Simulation summary

PbSiSb₂ [R3m, rhombohedral]
functional: DFT-LDA
mean density of states in a window of roughly ±0.2 eV centred on EF: 0.319 states/eV per atom
mean Fermi velocity ⟨vF⟩: 5.349 10⁵ m/s

novgorodovaite (CaCH₂O₃Cl), +2% equibiaxial strain in (001)
functional: HSE06@PBE
calculated energy gap: 5.30 eV

WSnSe₄ [Pmn2₁, orthorhombic], at 1 GPa
functional: DFT-LDA
calculated energy gap: 0.00 eV

zinc-blende Si₀.₅Ge₀.₅ [F-43m, cubic]
functional: r2SCAN meta-GGA
remark: without LO-TO splitting
top zone-centre optical mode: 417 cm-1
lab value: Si0.5Ge0.5 (diamond-type random alloy, Fd-3m): highest zone-centre phonon 490 cm⁻¹ (film, 300 K, Raman scattering)

InAl₂P₃ [Imm2, orthorhombic]
functional: PET-OMAD-S (machine-learned potential)
volume per atom: 21.9 A^3/atom

ordered Mg₀.₅Cd₀.₅Te [P-4m2, tetragonal], +1.2% strain applied along the [001] axis
functional: DFT (PBE)
calculated energy gap: 1.51 eV

CrWN₂ [P6₃/mmc, hexagonal]
functional: MACE-MPA-0 (machine-learned potential)
volume per atom: 9.4 A^3/atom

NbGe₂Sb [P3m1, trigonal]
functional: rSCAN
mean density of states in a window of roughly ±0.4 eV centred on EF: 0.473 states/eV per atom